- Zn6S5Te (P3m1): MACE-MPA-0 (machine-learned potential) lowest optical phonon frequency at Γ (imaginary shown as negative) 31.25 1/cm
- L12 Ni3Fe (Pm-3m, #221): LDA V/N 10.2 Å3/atom [measured: volume 11.14 Å³/atom (diffraction)]
- MnFe2AsO6 (R3, #146): PBE+U V/N 10.8 Å3/atom
- ordered Al0.5In0.5GaO3 (P-3m1, #164): RPBE (remark: doubtful: it includes the strain energy of another functional's geometry) formation energy from the elements -1.70 eV per atom
- ZnHf4Si (I422, #97): PET-OMAD-S (machine-learned potential) V/N 18.5 Å3/atom
- AlAgPtNi (P4mm, #99): PBE formation energy from the elements -0.25 eV per atom
- ordered SrHf0.5Zr0.5O3 (P4/mmm, #123), pressurized to 6 GPa: PBE calculated band-gap energy 3.59 eV
- Ni: MEAM (force field) longitudinal sound speed in the polycrystalline material 5.913 km s⁻¹, vt (polycrystal) 3.230 km s⁻¹, elastic Debye temperature θD 483.4 K [measured: longitudinal speed of sound 5.81 km/s (298 K), transverse speed of sound 3 km/s (isotropic), Debye temperature 472 K (resistivity)]
- Na6PBi (P-6m2, #187), (0001) plane strained biaxially by +1.5%: PBEsol (remark: without LO-TO splitting) ω_max(Γ) 216 1/cm
- ReWSTe3 (P3m1, #156): revPBE DOS near EF (about ±0.2 eV) 0.505 states/eV per atom
- PbZrO3 (P4mm), +2% biaxial strain in the (001) plane, other dimensions held: r2SCAN+rVV10 average electron effective mass 0.35 m_e
- InN (P63/mmc, #194): RPBE (remark: doubtful: it includes the strain energy of another functional's geometry) E − EWZ 397.3 meV atom⁻¹
- Mg2PI (P3m1): SCAN V/N 25.1 Å3/atom
- Si2Sb2O (I4/mmm, #139), constrained to the Si2As2O lattice: PBE avg. NN distance rNN 1.966 Å, average of the 4 shortest interatomic distances from the Sb site 2.512 Å
- CrMgO4 (I41/amd, #141): PBEsol a 6.640 Å, c 6.089 Å, density 3.471 g/cm^3, avg. NN distance rNN 1.718 Å
- Pb2ZnS2Te (I4mm), at 1.5 GPa: PBE calculated band-gap energy 0.00 eV
- TaSnS3Se, sheet: PW91 calculated band-gap energy 0.00 eV
- Sn3P2S3 (P-62m): PW91 calculated band-gap energy 0.00 eV
- ordered BiIn0.5Ga0.5O3 (P-6m2, #187): SevenNet-0 (machine-learned potential) lowest optical phonon frequency at Γ (imaginary shown as negative) 45.72 1/cm
- MoTe2, ultrathin sheet: PBE calculated band-gap energy 1.01 eV
- TiWSSe3 (P3m1, #156), (0001) plane strained biaxially by -3%: GFN1-xTB (tight binding) (remark: doubtful: so small a gap may close between the k-points) calculated band-gap energy 0.07 eV
- AlV2C MAX phase (P63/mmc, #194), (0001) plane strained biaxially by +2%: PBEsol DOS near EF (about ±0.2 eV) 0.566 states/eV per atom, E(ε) − E(0) 9.641 meV atom⁻¹, average in-plane normal stress (+ tensile, − compressive) 6.694 GPa
- Pt5Pd4Fe2Mn (Pmm2, #25): PBEsol a 3.842 Å, b lattice parameter 3.851 Å, c 11.56 Å, density 15.22 g/cm^3, avg. NN distance rNN 2.703 Å, distance from palladium to the closest atom in its first coordination shell 2.702 Å
- FeCo (Amm2, #38), biaxially strained by +2.4% in the (100) plane, cell otherwise fixed: PBEsol net magnetization 2.18 Bohr magnetons per atom [measured: unstrained Fe0.5Co0.5 (Pm-3m): saturation moment per atom 2.42 μB (magnetization)]